PET-OMat-S (machine-learned potential) predicts that 2H-ScCuO2 has a cell volume per atom of 13.1 Å³ per atom. In experiments on it, the volume is 12.79 Å³/atom (300 K, diffraction).

PET-OMat-S (machine-learned potential) predicts that monoclinic nickel cobalt gold selenide (Ni2CoAuSe8) (C2/m) has a cell volume per atom of 19.3 Å³ per atom.

rev-vdW-DF2 predicts that rhombohedral S has a cell volume per atom of 22.6 Å³ per atom. In the lab, S (R-3) shows a volume of 23.56 Å³/atom (183 K, diffraction).

r²SCAN predicts that monoclinic WRe3P6Sb2 (Cm) has a cell volume per atom of 16.5 Å³ per atom.

PBEsol gives hexagonal Pt2In intermetallic (P63/mmc) a cell volume per atom of 16.6 Å³ per atom.

MS1 predicts that hexagonal Pb3Si3N8 (P-6) (biaxially strained by -1.6% in the (0001) plane) has a cell volume per atom of 13.5 Å³ per atom.

rev-vdW-DF2 predicts that trigonal Mo2TiSe3Te3 (P3m1) has a cell volume per atom of 22.9 Å³ per atom.

r²SCAN predicts that Ag2PbSnO4 (P-6m2) has a cell volume per atom of 16.8 Å³ per atom.